Computed values

r²SCAN predicts that YSi2 in P6/mmm (ε_[0001] = -1%, uniaxial) has a V/N of 19 Å3/atom. Experiment gives unstrained YSi2 (P6/mmm) a volume of 17.71 Å³/atom (diffraction).
HSE predicts that Sc2CoAs in Amm2 has a V/N of 17 Å3/atom.